At the PBE+U level, Cs2NaFeF6 [Fm-3m, No. 225] shows a volume of 17.0 Å³/atom. Experiment gives it a volume of 16.68 Å³/atom (diffraction).

According to PET-OMat-S (machine-learned potential), NaCrF3 [Cmcm] has a volume of 12.8 Å³/atom.

According to PBE+U, CsGdCdSe3 [Cmcm, No. 63] has a volume of 33.5 Å³/atom. Experiment gives it a volume of 31.48 Å³/atom (153 K, diffraction).

At the MACE-MPA-0 (machine-learned potential) level, AlInGa2O6 [R3, No. 146] shows a volume of 10.3 Å³/atom.

According to GFN1-xTB (tight binding), wurtzite AlP has a volume of 21.5 Å³/atom.

According to GGA-PBEsol, YScAuGa [P-43m, No. 215] has a volume of 20.5 Å³/atom.

According to PET-OMat-S (machine-learned potential), Ta3B2Si [P-3m1, No. 164] has a volume of 13.7 Å³/atom.

According to r²SCAN, BaN2 [C2/c, No. 15] has a volume of 18.5 Å³/atom. As measured, it has a volume of 18.39 Å³/atom (295 K, diffraction).

According to PET-OMAD-S (machine-learned potential), Au2SiP2 [Cmcm, No. 63] (at p = 3 GPa) has a volume of 18.5 Å³/atom.

According to PET-OMat-S+D3(BJ) (machine-learned potential), Li2TaNbO6 [R3, No. 146] (uniaxial [0001] strain of -0.8%) has a volume of 10.6 Å³/atom.

According to GGA-PBEsol, InAl3N4 [Cm] (+1% uniaxial strain along [001]) has a volume of 11.7 Å³/atom.

According to GGA-PBE, Cd3Al [I4/mmm, No. 139] (at p = 8 GPa) has a volume of 19.0 Å³/atom.

At the GGA-PBEsol level, MgZnO2 [R3m, No. 160] (at p = 2 GPa) shows a volume of 11.7 Å³/atom.

According to GGA-PBEsol, sigma-Ni2P2O7 (biaxially strained by -1% in the (001) plane) (remark: not the ground state) has a volume of 10.1 Å³/atom. As measured, unstrained Ni2P2O7 (P21/c) has a volume of 10.42 Å³/atom (diffraction).

According to optB88-vdW, HfSe2 [P63/mmc, No. 194] has a volume of 25.8 Å³/atom.

At the MACE-MPA-0 (machine-learned potential) level, Ba3HfNb2O9 [P4/mmm, No. 123] shows a volume of 14.5 Å³/atom.

At the GGA-PBEsol level, Si2GeSn [P3m1, No. 156] (uniaxial [11-20] strain of -0.8%) shows a volume of 23.9 Å³/atom.

At the PET-OMAD-S (machine-learned potential) level, AlGa2P3 [Cc] shows a volume of 20.2 Å³/atom.

At the optB88-vdW level, Sn2SSe [R-3m] shows a volume of 26.3 Å³/atom.

According to PBE+U, Cs2MnVF8 [P2/c, No. 13] has a volume of 17.6 Å³/atom.

At the GGA-PBE level, AlAsO4 [I-4, No. 82] shows a volume of 17.1 Å³/atom. Experimentally, AlAsO4 (P3121) has a volume of 13.68 Å³/atom (diffraction).

At the DFT-LDA level, HfRhGe [P-62m, No. 189] shows a volume of 15.8 Å³/atom.

At the GGA-PBEsol level, In2GaP3 [P3m1] shows a volume of 23.6 Å³/atom.

At the PET-OMat-S (machine-learned potential) level, Nb4AlC3 MAX phase (at p = 2 GPa) shows a volume of 13.0 Å³/atom.